Calculated properties

Na2IrF6 [P-31m], at 10 GPa / rev-vdW-DF2 / net spin moment: 0.11 μB per atom
AlKSe2 [#140] / r²SCAN / arithmetic mean of the Voigt and Reuss shear moduli: 18.78 GPa / modulus of elasticity (Hill average): 46.10 GPa / second-order elastic constant C11: 46.60 GPa / second-order elastic constant C12: 15.31 GPa / second-order elastic constant C13: 10.76 GPa
C20H28Cl2O4 [#14] / r2SCAN+D3(BJ) / volume: 9.1 Å³ per atom
HgAg3Ti4Zr4 [#107] / SOGGA / formation energy from the elements: -0.10 eV atom⁻¹
CdGeTe2 [#123] / TASK / D(E) averaged from about 0.2 eV below to about 0.2 eV above EF: 0.141 states/eV per atom
Au3Pd4Nb [#139] / PBEsol / volume: 15.7 Å³ per atom
3R-MoSe2, -1% uniaxial strain along [0001] / LDA (VWN) / harmonic mean of the directional hole effective masses: 0.984 m_0 [experiment: MoSe2 (phase not stated): hole mass = 0.67 m_e (monolayer, spin-resolved, lighter of two spin-split valence bands)]
CoNi5 [P2/m], +1% biaxial strain in the (100) plane / SOGGA11 / theoretical band-gap energy: 0.00 eV
AgKO2 [#47], -2% biaxial strain in the (001) plane / HSE12 / theoretical minimum direct band gap: 3.458 eV
Mn3Fe3Co2Ni2 [P4mm], -0.75% biaxial strain in the (001) plane / SOGGA (remark: doubtful) / D(E) averaged from about 0.2 eV below to about 0.2 eV above EF: 1.335 states/eV per atom / DOS spin polarization near EF: 19.71 % / maximum local spin moment: 2.251 μ_B
Mg4IrPtAl2 [P-6m2] / HSE06 / formation energy from the elements: -0.71 eV atom⁻¹
In2AlPdRh2Zr3 [#38], -1% biaxial strain in the (001) plane / PBEsol / D(E) averaged from about 0.2 eV below to about 0.2 eV above EF: 0.517 states/eV per atom / strain energy Es: 2.384 meV per atom / average in-plane stress (σxx + σyy)/2 (tensile > 0): -2.113 GPa
Sn3TiS6Se2 [#5] / rev-vdW-DF2 / theoretical minimum direct band gap: 0.184 eV
C18H12N6NiS4 [#2], at 4 GPa / LDA / volume: 9.9 Å³ per atom [experiment: C18H12N6NiS4 (P-1) at ambient pressure: volume = 12.39 Å³/atom (15 K, diffraction)]
ScF3 [#194] / r²SCAN / formation energy from the elements: -4.05 eV atom⁻¹ [experiment: ScF3 (ReO3 type, Pm-3m): formation enthalpy = -1585.3 kJ/mol (298 K)]
C16H30Si2 [#2], at 1 GPa / r2SCAN+D3(BJ) (remark: without LO-TO splitting) / highest phonon wavenumber at q = 0 (without LO–TO splitting): 3142 cm-1
LaSH [#187], at 3 GPa / HSE06 / theoretical band-gap energy: 2.84 eV
Sr2SnI6 [R-3m], at 3 GPa / mBJ / theoretical minimum direct band gap: 2.505 eV
TaBiBa2O6 [#148], -1.6% uniaxial strain along [11-20] / r²SCAN (remark: doubtful: the cells may differ in a second way, such as a distortion that only some of them made, so their differences needn't come from the stated change) / effective mass of electrons: 0.48 m_0
LuZrSbO6 [P312] / r²SCAN / B0: 162 GPa
SrBaSbBr [#160] / r²SCAN / B0: 23 GPa
Ti2SrBaO6 [#99] / rigid-ion Morse (force field) (remark: doubtful) / volume: 12.4 Å³ per atom
RhFe4Cr [#216], +2.25% biaxial strain in the (001) plane / vdW-DF2 (remark: doubtful) / D(E) averaged from about 0.2 eV below to about 0.2 eV above EF: 0.875 states/eV per atom / DOS spin polarization near EF: 22.10 % / maximum local spin moment: 2.097 μ_B / magnetocrystalline anisotropy energy (MAE, easy axis positive): -0.028 meV per atom / MCA energy density (+ easy axis, − easy plane): -0.373 MJ/m³ / atomic orbital magnetic moment (most magnetic element): 0.011 μ_B
IrRe3 [#221] / LDA / D(E) averaged from about 0.2 eV below to about 0.2 eV above EF: 0.731 states/eV per atom / average Fermi velocity: 5.614 10⁵ m/s
Pd2AuSn [P4/mmm] / WC / volume: 16.6 Å³ per atom
SiC2N4 [#224] / B1WC / volume: 20.9 Å³ per atom
SnTeSe4 [C2/m] / RPA@r2SCAN / formation energy from the elements: -0.18 eV atom⁻¹
defect chalcopyrite Ga2HgSe4, +3% uniaxial strain along [001] / GLLB-SC / harmonic mean of the directional hole effective masses: 0.300 m_0
RuP4 [#20] / optB88-vdW / volume: 16.1 Å³ per atom [experiment: RuP4 (P-1): volume = 15.44 Å³/atom (diffraction)]
In2Au2Ni [#164] / PET-OMat-S (machine-learned potential) / formation energy from the elements: -0.06 eV atom⁻¹
Al2Ag3Co2 [#12] / MACE-MPA-0 (machine-learned potential) / arithmetic mean of the Voigt and Reuss shear moduli: 37.85 GPa / modulus of elasticity (Hill average): 101.4 GPa / Voigt-Reuss-Hill Poisson ratio ν_VRH: 0.339 / polycrystalline longitudinal sound velocity: 4.408 km/s / speed of sound (shear waves, polycrystal): 2.175 km/s / Debye temperature (elastic): 296.9 K
Mg2ZnSnO4 [C2/m] / r²SCAN / volume: 11.6 Å³ per atom